- mercury(I) oxide in Pccn: r²SCAN+rVV10 crystal density 11.51 g cm⁻³, energy relative to competing phases 46 meV atom⁻¹, E_coh 1.70 eV per atom
- K5CuSb2 in P63/mmc: HSE06 hybrid DFT calculated minimum direct energy gap 1.16 eV
- β-potassium carbonate in C2/c: r2SCAN meta-GGA crystal density 2.47 g cm⁻³, E_coh 4.89 eV per atom [measured: K2CO3 (monoclinic, P21/c): density = 2.43 g/cm³ (given as specific gravity)]
- VW2Be3 in P63/mmc: r2SCAN meta-GGA average volume per atom 11.6 A^3/atom
- Na2PdO2 in Immm: r²SCAN+rVV10 total magnetic moment per atom 0.00 Bohr magnetons per atom
- Sr2CoGa2O7 in P-421m: HSE06 hybrid DFT calculated minimum direct energy gap 2.72 eV, crystal density 4.57 g cm⁻³
- KNbV2O8 in Pnma: r²SCAN+rVV10 average volume per atom 13.4 A^3/atom
- BaLa2S4 in Cmcm: r2SCAN meta-GGA average volume per atom 29.5 A^3/atom
- Ti3Ta3Si2B in P-62m, non-spin-polarized: r2SCAN meta-GGA shear modulus G 99 GPa, Young's modulus (Y) 252 GPa
- rhombohedral lanthanum gallate: DD-RSH-CAM with spin-orbit coupling calculated VBM–CBM gap 6.49 eV [measured: LaGaO3 (Pnma): band gap = 4.4 eV]
- TlRuO3 in Pm-3m: r2SCAN meta-GGA average volume per atom 12.2 A^3/atom
- RbCo2O4 in Cc: r²SCAN+U crystal density 3.79 g cm⁻³
- LuHfRh2 in Fm-3m: DFT (PBE) shear modulus G 24.9 GPa, Young's modulus (Y) 71 GPa
- KScBr4 in P-1: r2SCAN meta-GGA E_f -1.99 eV per atom
- Rb2Mn3SnAs4 in C222: r²SCAN+rVV10 (remark: the magnetic order is undecided) total magnetic moment per atom 0.50 Bohr magnetons per atom
- Rh2VSi in I4/mmm: DFT (PBE) energy of the lowest non-ferromagnetic order relative to the ferromagnetic state 10 meV per magnetic atom